Computed values

- ZrRuAl (Cmcm): DFT-PBEsol mean atomic volume 17 A^3/atom
- Pt2InF8 (C2/m): MS-B86bl near-Fermi-level density of states (DOS, window half-width ≈ 0.4 eV) 0.241 states/eV per atom
- Sr2NiAgSi6 (Amm2): DFT-r2SCAN calculated density 4.598 g/cm^3, avg. NN distance rNN 2.532 Å, unit-cell edge length a 6.116 Å, unit-cell parameter b 6.077 Å, c-axis length 9.918 Å, mean interatomic distance between silver and its 5 nearest neighbouring atoms 2.583 Å
- ordered Cs1.5K0.5AuAs0.5P0.5 (Pm), (001) biaxial strain, ε = +1%: DFT-HSE06 calculated energy band gap 1.5 eV
- Ba2In3Sn (Cm), with the lattice vectors of Sr2In3Sn: DFT-r2SCAN calculated energy band gap 0.0 eV
- B2 PdCu (Pm-3m): DFT-PBEsol intrinsic resistivity at 300 K 4 μΩ-cm; vs experimental value: resistivity 5.48 μΩ cm (polycrystal, 295 K, resistometry)
- Cd2LaZn3 (P6/mmm): M06-SX calculated energy band gap 0.0 eV
- FeC2N2S2 (C2/m): DFT-HSE06 (remark: not the ground state) calculated energy band gap 2.6 eV; vs experimental value: band gap 3.2 eV (powder, diffuse reflectance)
- Li2In2TeSe3 (C2): PBEsol+D3(BJ) harmonic mean of the directional hole effective masses 0.403 m₀
- Ga3AlBSb5 (R3m): PET-MAD-S 1.6 (machine-learned potential) mean atomic volume 27 A^3/atom
- Zr2Ni2AlSb (I-42d): DFT-HSE06 calculated energy band gap 0.7 eV
- Cd2HgTe3 (P3m1): DFT (LDA) (remark: doubtful: the gap is so narrow that the bands may be crossed or inverted) calculated energy band gap 0.1 eV